L11 CoPt | SCAN | net magnetic moment 1.10 μB per atom [expt.: CoPt (tetragonal, P4/mmm): saturation moment per atom = 1.18 μB (low temperature)]
Cd1 O8 Si1 Sn1 Zn3 (R3m, rhombohedral) | vdW-DF2 | mean electron effective mass 0.19 electron masses
Cd1 Hg4 In1 Sr2 (R3̄m, rhombohedral) | PET-OMAD-S (machine-learned potential) | formation energy -0.45 eV per atom
P1 Rh2 (Fm3̄m, cubic) | LDA (VWN) | density of states within about 0.2 eV of the Fermi level 0.317 states/eV per atom | mean Fermi velocity 8.612 10⁵ m/s
magnetite (Fe3O4) (Fd-3m), -0.8% biaxial strain in the (001) plane | DFT (PBEsol) | net magnetic moment 0.57 μB per atom [expt.: unstrained Fe3O4 (Fd-3m): saturation moment per atom = 0.5804 μB (5 K)]
HfTi3O8 (P2/m), -2.4% biaxial strain in the (001) plane | PET-MAD-S 1.6 (machine-learned potential) | energy relative to the unstrained cell 12.46 meV/atom | mean in-plane stress, positive in tension -7.555 GPa
Al1 Ga2 In3 N6 (P3m1, trigonal), +4.5% shear strain between [11-20] and [1-100] | DFT (PBEsol) (remark: doubtful: the differences between the cells may be largely numerical noise or rounding) | hole mass (harmonic mean over directions) 0.207 m_e
Pb3Ge5 (P3m1), on the lattice of Sn3Ge5 | DFT (PBEsol) | density of states within about 0.2 eV of the Fermi level 0.265 states/eV per atom
Ti2PdNiSi4 (Pm), +2.4% uniaxial strain along [001] | DFT (PBEsol) | computed band gap 0.00 eV
RuCoAl (I4mm) | DFT (PBE) | volume 12.8 Å³ per atom
Cr1 Hf1 N2 (P6̄m2, hexagonal), on the lattice of HfMoN2 | r2SCAN meta-GGA (remark: doubtful) | density of states within about 0.2 eV of the Fermi level 0.408 states/eV per atom | mean Fermi velocity 1.485 10⁵ m/s
C1 Li1 (Immm, orthorhombic) | DFT (PBE) (remark: without LO-TO splitting) | highest zone-center phonon frequency 1883 cm⁻¹ [expt.: highest zone-centre phonon = 1872 cm⁻¹ (powder, Raman at room temperature)]